Crystal, Symmetry, System, Theory, Remark, Ionization potential (IP) [eV], experiment
gamma′-GaSe, R-3m, "two-dimensional structure, 3-layer stack", PBEsol+D3, -, 5.2, GaSe (P-6m2): ionisation energy = 5.4 eV (ultraviolet photoemission in ultrahigh vacuum)
LiZnCl3, -, two-dimensional structure, SCAN+rVV10, -, 8.2, -
MnSnS4, -, two-dimensional structure, N12-SX, -, 6.9, -
CsKS, P4/nmm, "(100) facet, 12.6 Å thick film", HSEsol, -, 3.5, -
FeF2, -, "(001) thin film, around 10 angstroms thick, outermost fluorine swapped out for bromine", DFT-LDA, -, 5.7, -
Nb2Sn3S6Se4, Cm, "two-dimensional structure, 1L nanosheet", r2SCAN+D3(BJ), -, 5.7, -
TlMnCl3, Pnma, "(001) facet, 14.4 Å thick film", r2SCAN+rVV10, -, 6.0, -
Ag2S3, Fdd2, "(100) surface, 12.0 Å film", r2SCAN meta-GGA, -, 5.6, -
VSe2, -, two-dimensional structure, PBEsol+SOC, -, 5.6, -
Hf4ZrS4Se6, Cm, "two-dimensional structure, 2-layer stack", r2SCAN+rVV10+SOC, -, 6.0, -
AlGeO3, P-31m, "(11-20) facet, 7.3 Å thick film", r2SCAN meta-GGA, -, 7.5, -
SrZn2P2, I4/mmm, "(100) surface, 11.7 Å film", HSE06 hybrid DFT, -, 4.0, "SrZn2P2 (P-3m1): ionisation energy = 5 eV (powder, photoelectron yield spectroscopy)"
SnHgSe2, R3m, "sheet, 1 layer", rVV10, doubtful, 5.1, -
ScTe4, -, "(100) film, about 13 Å thick", DFT (PBEsol), -, 5.0, -
YWN3, Cmcm, "(001) facet, 12.0 Å thick film", EV93, -, 5.9, -
Mg2HgZnS4, P3m1, "(11-20) facet, 8.0 Å thick film", HSE06 hybrid DFT, -, 6.7, -
Cs2Se, -, "(010) thin film, around 10 angstroms thick, outermost cesium swapped out for thallium", DFT (PBEsol), -, 4.3, -
InSbS, C2/m, "sheet, 4 layers", rVV10, -, 5.3, -
ZrSe2I2, -, "Hf_{Zr} center in a sheet, Hf doping level: 25%", DFT-LDA, -, 6.0, -
Na4GaI5, C2/m, "(010) facet, 9.1 Å thick film", vdW-DF2, -, 5.4, -
Ca3InN3, P63/m, "(0001) surface, 12.5 Å film", rMS-RPBEl, -, 3.8, -
Cs2AgBiCl6, I4/m, "(100) facet, 11.3 Å thick film", DFT (PBEsol), -, 5.7, "Cs2AgBiCl6 (Fm-3m): ionisation energy = 6 eV (film, UPS)"
WMoS3Se, -, "V_{Se}^{0} center in a sheet, 36-atom supercell", mTASK, doubtful, 5.8, -
Sb2S3, P-1, "sheet, 1 layer", DFT-LDA, -, 5.7, -
BaSr2CrF8, P-1, "(110) surface, 3.5 Å film", HISS, -, 7.2, -
YZnPS, -, "P_{S}^{0} center in a sheet, 32-atom supercell", HISS, doubtful, 6.8, -
ordered Mg0.5Hg0.5S, R-3m, "(11-20) facet, 5.9 Å thick film", r2SCAN meta-GGA, -, 5.7, -
Hf4ZrS5Se5, Cm, "two-dimensional structure, 2-layer stack", rVV10, -, 5.9, -
BaMgS2, Pnma, "(100) facet, 3.6 Å thick film", r2SCAN meta-GGA, -, 4.9, -
SrZnCl4, I41/a, "(001) surface, 7.1 Å film", SG4, -, 7.4, -
MgHN, Ama2, "(110) surface, 7.0 Å film", mBEEF, -, 4.9, -
CrPO5, -, "N substituting for P in a sheet, 1 in 4", HSE12s, -, 9.2, -